## CuZr2Sb3 (P-4m2)
DFT (PBEsol) results
lattice constant a: 3.876 Å
lattice constant c: 8.561 Å
measured: a = 3.94 Å (powder X-ray diffraction)

## Sc2SeSi (R-3m), (11-20) slab, d_slab = 5.7 Å
vdW-DF2 results
remark: doubtful: it includes the strain energy of another functional's geometry
surface energy: 1.26 J/m2

## CuNi5Se8 (F-43m), Sn substituting for Ni (4-fold site), doped with 20% tin
DFT (r2SCAN) results
lattice constant a: 10.34 Å
mean distance from the doped site to its 4 nearest neighbours: 2.580 Å
change in volume per atom: 11.03 %

## ordered CdS0.125Se0.125Te0.75 (Cm), neutral antisite Cd on the Te sublattice (site 6 of 6), 32-atom supercell
hybrid DFT (HSE06) results
calculated widest gap near the Fermi level: 0.243 eV
calculated gap between filled and empty levels: 0.243 eV

## Ag3Au2Mg4 (P-3m1), neutral vacancy on the Ag sublattice (14-fold site), 36-atom supercell
rMS-RPBEl results
density of states within about 0.4 eV of the Fermi level: 0.278 states/eV per atom

## ordered Hf0.5Zr0.5S1.5Te0.5 (P2/m), Nb substituting for Hf (4-fold site), on 1 of 4 sublattice sites
r2SCAN+D3(BJ) results
lattice constant a: 6.375 Å
lattice constant b: 3.679 Å
lattice constant c: 12.61 Å
mean distance from the doped site to its 4 nearest neighbours: 2.506 Å
change in volume per atom: -1.765 %

## Al8CuIr2Pt (P422), neutral vacancy on the Ir sublattice (next to 8 Al and 2 Pt), 24-atom supercell
DFT (LDA) results
density of states within about 0.4 eV of the Fermi level: 0.407 states/eV per atom

## Hf2Se4Te2Ti, two-dimensional (2D) nanosheet
MS-PBEl results
remark: doubtful
density of states within about 0.4 eV of the Fermi level: 0.237 states/eV per atom